First-principles data

Task: estimate the PBE+D3(BJ) result for Bi₂Sb₂P₃I₃ (space group Cm) (+1% biaxial strain parallel to (001)).
Answer: cell volume per atom 30.6 Å³/atom

Task: estimate the PET-MAD-S 1.6+D3(BJ) (machine-learned potential) result for bismuth(I) bromide (space group C2/m).
Answer: cell volume per atom 35.4 Å³/atom

Task: estimate the DFT (PBEsol) result for ZrTi3Si4 (space group Pm).
Answer: cell volume per atom 15.3 Å³/atom

Q: What does DFT (r2SCAN) give for InGa2N3 (space group P63mc)?
A: The cell volume per atom is 12.8 Å³/atom.

Task: estimate the DFT (PBE) result for aluminium.
Answer: cell volume per atom 16.4 Å³/atom
Experimentally, it has a volume of 16.41 Å³/atom (diffraction).

Task: estimate the SevenNet-0 (machine-learned potential) result for CaYAsS (space group P4/mmm).
Answer: cell volume per atom 24.1 Å³/atom

Q: What does PBE+D3(BJ) give for AlBP2 (space group Amm2)?
A: The cell volume per atom is 18.2 Å³/atom.

Task: estimate the PET-OMat-S (machine-learned potential) result for CsYHgSe3 (space group Cmcm) (+1% biaxial strain in the (001) plane).
Answer: cell volume per atom 33.4 Å³/atom
In experiments on unstrained CsYHgSe3 (Cmcm), the volume is 30.65 Å³/atom (153 K, diffraction).

Task: estimate the PET-OMat-S (machine-learned potential) result for ordered Sn₀.₅Ge₀.₂₅Si₀.₂₅ (space group Pmm2) (-1.5% biaxial strain parallel to (001)).
Answer: cell volume per atom 28.4 Å³/atom

Q: What does DFT (LDA) give for ordered Hf₀.₅Zr₀.₅O₂ (space group Pmmn)?
A: The cell volume per atom is 10.7 Å³/atom.

Q: What does DFT (r2SCAN) give for La₃Ag₃Si₂Ge (space group P-6)?
A: The cell volume per atom is 23.1 Å³/atom.

Q: What does DFT (PBEsol) give for delafossite silver indium oxide?
A: The cell volume per atom is 14.6 Å³/atom.
In the lab, it shows a volume of 14.63 Å³/atom (diffraction).

Task: estimate the DFT (PBEsol) result for thortveitite-type In2Ge2O7 (space group C2/m).
Answer: cell volume per atom 13.0 Å³/atom
As measured, it has a volume of 12.54 Å³/atom (diffraction).

Task: estimate the PET-OMAD-S (machine-learned potential) result for InB₅P₆ (space group Cm).
Answer: cell volume per atom 13.4 Å³/atom

Task: estimate the PBE+D3(BJ) result for CdHgSeTe (space group P3m1) (-1% uniaxial strain along [0001]).
Answer: cell volume per atom 32.1 Å³/atom

Task: estimate the PBE+U result for SrLaFeO₄ (space group Cmcm).
Answer: cell volume per atom 13.9 Å³/atom

Q: What does PBEsol+U give for caesium nickel chloride (space group P6₃/mmc) (+2.4% uniaxial deformation along [0001])?
A: The cell volume per atom is 26.1 Å³/atom.
Experiment gives unstrained CsNiCl3 (P63/mmc) a volume of 25.93 Å³/atom (100 K, diffraction).

Task: estimate the DFT (r2SCAN) result for Nb₂VN₃ (space group P-6m2) (+1.2% biaxial strain parallel to (0001)).
Answer: cell volume per atom 10.3 Å³/atom

Task: estimate the DFT (LDA) result for Ru2GeSi (space group Pmn21).
Answer: cell volume per atom 13.7 Å³/atom

Q: What does PET-MAD-S 1.6 (machine-learned potential) give for rock salt gallium monophosphide (space group Fm-3m)?
A: The cell volume per atom is 16.7 Å³/atom.
Experimentally, GaP (F-43m) has a volume of 20.24 Å³/atom (diffraction).

Task: estimate the DFT (PBE) result for germanium.
Answer: cell volume per atom 24.0 Å³/atom
Experiment gives Ge (Fd-3m) a volume of 22.63 Å³/atom (298 K, diffraction).

Task: estimate the MACE-MPA-0 (machine-learned potential) result for PrZnSbO (space group P4/nmm).
Answer: cell volume per atom 21.3 Å³/atom

Q: What does DFT (PBEsol) give for hcp nickel?
A: The cell volume per atom is 10.4 Å³/atom.
Experimentally, Ni (Fm-3m) has a volume of 10.94 Å³/atom (293 K, diffraction).

Q: What does DFT (LDA) give for stannic fluoride (space group I4/mmm) (+0.8% biaxial strain parallel to (001))?
A: The cell volume per atom is 12.4 Å³/atom.
Experimentally, unstrained SnF4 (I4/mmm) has a volume of 13.01 Å³/atom (diffraction).